DFT results

Crystal & Space group & Case & Functional & Remark & Result & experiment \\
\hline
Ta4C3 & Pm-3m, no. 221 & - & DFT-r2SCAN & - & shear modulus 149 GPa; Young's modulus 384 GPa & - \\
TaNCl2 & P63/m, no. 176 & - & DFT-HSE06 & - & calculated band gap 3.16 eV & - \\
Sn4Pd4HTe4 & R3, no. 146 & no spin & DFT-r2SCAN & - & energy of formation -0.30 eV per atom & - \\
SnBa8O6 & Amm2, no. 38 & (100) slab & DFT-r2SCAN & - & surface energy 0.36 J/m² & - \\
Al3Pm8N6 & P2/m, no. 10 & - & DFT-r2SCAN & - & density 6.93 g/cm³; energy above competing phases 51 meV/atom; states at Fermi level 0.25 per eV per atom & - \\
double perovskite RuLa2LiO6 & - & (011) slab & DFT-r2SCAN & may be polar & surface energy 1.12 J/m² & - \\
PbGe24Si11O72 & P1 & - & DFT-r2SCAN & - & net moment 0.00 μB per atom & - \\
Ni2La2Se & R-3m, no. 166 & (01-18) slab & DFT-r2SCAN & - & work function 3.17 eV & - \\
HfGe2 & P4/nmm, no. 129 & - & DFT-r2SCAN & - & energy of formation -0.29 eV per atom & - \\
Ta4BTe8 & Pbam, no. 55 & - & DFT-r2SCAN & - & density 8.10 g/cm³; energy above competing phases -31 meV/atom; cohesive energy 4.77 eV/atom; states at Fermi level 0.23 per eV per atom & - \\
W3ScB4 & Amm2, no. 38 & - & DFT-PBEsol & - & energy of formation -0.54 eV per atom & - \\
SnBe3Cu4 & P4/nmm, no. 129 & - & r²SCAN+rVV10 & - & energy of formation -0.01 eV per atom & - \\
Cd3SrGeS6 & Cc, no. 9 & - & DFT-r2SCAN & - & density 4.05 g/cm³; energy above competing phases 37 meV/atom; cohesive energy 3.42 eV/atom & - \\
Al4CuTi7 & Pm, no. 6 & - & DFT-r2SCAN & - & largest atomic moment 1.10 μB; magnetisation 0.17 T; size of the spin polarisation at Fermi level 30 %; lead of parallel spins over the best other order 9 meV per magnetic atom & - \\
Cs4Bi2O5 & P-1 & - & DFT-HSE06 & - & calculated least direct gap 3.66 eV & - \\
In3Cd2Cu3Si4S16 & P-4, no. 81 & - & DFT-r2SCAN & - & shear modulus 21 GPa; Young's modulus 55 GPa & - \\
Ac2SbP & P63/mmc & (10-12) surface & r²SCAN+rVV10 & - & work function 2.57 eV & - \\
NbO(PO4) & Pna21 & (100) surface & DFT-r2SCAN & - & surface energy 1.03 J/m² & - \\
Ag2CuSeBr2 & Imm2 & - & DFT-r2SCAN & - & density 5.61 g/cm³; energy above competing phases 88 meV/atom; cohesive energy 2.75 eV/atom; states at Fermi level 0.61 per eV per atom & - \\
LaBa2SbO6 & C2/m, no. 12 & - & DFT-r2SCAN & - & volume 16.2 Å³ per atom & - \\
TaZrN3 & Cmcm, no. 63 & (001) slab & DFT-PBEsol & - & surface energy 1.62 J/m² & - \\
Cu2GaAlTe4 & I-4 & - & DFT-HSE06 & - & calculated least direct gap 1.66 eV; calculated band gap with spin-orbit coupling 1.34 eV & Cu2GaAlTe4 (alloy, I-42d): band gap = 1.42 eV (nanostructure) \\
LaAl3C3 & P63/mmc & - & DFT-HSE06 & - & calculated band gap 0.00 eV & - \\
Ni2CoTa & Pmmn, no. 59 & (001) slab & DFT-r2SCAN & - & work function 4.83 eV & - \\